DFT results

When copper iron disulfide (CuFeS₂) in #122 is calculated with GGA-PBEsol, the lattice constant a is 5.160 Å and the lattice constant c is 10.162 Å. As measured, it has a = 5.25 Å (chalcopyrite).
When NaCl-type lithium hydride is calculated with HSE, the bulk modulus is 38 GPa. When it is measured, the bulk modulus is 34.8 GPa (polycrystal, 298 K, isothermal, 7Li isotope, Born-Mayer fit, static compression).
When Ag₂MoI₄O₁₄ in #15 is calculated with GGA-PBE, the formation energy is -0.56 eV/atom.
We ran r²SCAN on C15 GdPt₂ and found that its spin moment of Gd is 7.11 μB.
When anhydrous beryllium sulfate (BeSO₄) in #82 is calculated with vdW-DF3-opt2, the calculated least direct gap is 7.15 eV.
When CuMnO2 in C2/m is calculated with r2SCAN+rVV10, the bulk modulus is 136 GPa. When it is measured, the bulk modulus is 116 GPa (monoclinic distorted delafossite, powder, synchrotron XRD in diamond anvil cell).
When C40 tantalum disilicide in #181 is calculated with rVV10, the formation energy is -0.34 eV/atom. When TaSi2 (P6422) is measured, the formation enthalpy is -116 kJ/mol (298 K).
We ran r²SCAN on BaHgS2 in Pmc21 and found that its volume is 28.5 Å³/atom. Experimentally, BaHgS2 (Pmc21) has a volume of 27.86 Å³/atom (296 K, diffraction).
We ran HSE on B20 osmium monosilicide and found that its formation energy is -0.52 eV/atom. In the lab, it shows a formation enthalpy of -65.2 kJ/mol (298 K).
When 211 MAX phase Ta₂AlC is calculated with LAK, the isotropic shear modulus is 128 GPa, the isotropic Young's modulus is 319 GPa, the isotropic Poisson's ratio is 0.242, the elastic constant C11 is 355 GPa, the elastic constant C12 is 138 GPa and the elastic constant C13 is 129 GPa. As measured, Ta2AlC (P63/mmc) has a shear modulus of 121 GPa (211 MAX phase), a Young's modulus of 292 GPa (polycrystal, experiment) and a Poisson's ratio of 0.2 (211 MAX phase).
When MoSi2-type Hf₂Cu in #139 is calculated with HSE06+D3, the formation energy is -0.13 eV/atom.
When monoclinic molybdenum(IV) oxide in #14 is calculated with LAK, the formation energy is -2.17 eV/atom. In experiments on it, the formation enthalpy is -589 kJ/mol, or -2.03 eV/atom (monoclinic).
When Bi₃(TeO₆)(BO₃) in #173 (at the r2SCAN geometry) is calculated with HSE, the calculated least direct gap is 4.14 eV.
We ran revPBE+D3 on RbClO3 in R3m (remark: the highest polar mode's) and found that its TO phonon at Γ is 896 cm⁻¹.
We ran r2SCAN, Reuss's bound, as under hydrostatic pressure on lithium azide (LiN₃) in #12 and found that its bulk modulus is 34 GPa. As measured, it has a bulk modulus of 19.1 GPa (equation of state).
We ran LDA on half-Heusler ZrCoSb in F-43m and found that its isotropic shear modulus is 89.1 GPa, its isotropic Young's modulus is 225 GPa, its isotropic Poisson's ratio is 0.265, its elastic constant C11 is 311 GPa, its elastic constant C12 is 83.8 GPa and its elastic constant C13 is 83.8 GPa. Measurements on it find a Young's modulus of 207 GPa (half-Heusler, polycrystal, PEM).
When gupeiite (triiron silicide) is calculated with r2SCAN0, the volume is 12.4 Å³/atom. In the lab, it shows a volume of 11.24 Å³/atom (diffraction).
We ran HSEsol on caesium silver bismuth chloride double perovskite in #225 and found that its elastic constant C33 is 47.2 GPa, its elastic constant C44 is 8.2 GPa and its elastic constant C66 is 8.2 GPa. Experimentally, Cs2AgBiCl6 (Fm-3m) has a C44 of 8.55 GPa (single crystal, 293 K, Brillouin light scattering).
When scheelite-type barium tungsten oxide is calculated with BLYP, the formation energy is -2.87 eV/atom. Experimentally, it has a formation enthalpy of -402 kcal/mol (298 K).
We ran PBE0 on GdScS3 in Pnma (on the r2SCAN structure) and found that its calculated least direct gap is 3.60 eV. Measurements on it find a band gap of 2.1 eV (optical band gap).
We ran r2SCANh on half-Heusler GdPdBi and found that its volume is 25.3 Å³/atom.
When LiEuPSe4 in Ama2 is calculated with HSEsol (remark: in its own antiferromagnetic order), the magnetic moment is 0.00 μB/atom.
We ran optB86b-vdW on InSb₂S₄Cl in #12 and found that its lattice constant a is 19.888 Å, its lattice constant b is 3.872 Å, its lattice constant c is 11.458 Å and its cell angle β is 118.41 degrees. Experimentally, it has a = 19.877, b = 3.852, c = 11.484 Å (293 K, X-ray diffraction, on the paper's own axes).
When zirconium(IV) oxide (ZrO₂) in #137 is calculated with HSE, the static dielectric constant is 53.2. Experiment gives it a static permittivity of 26 (tetragonal, ceramic, 298 K, at 100 kHz).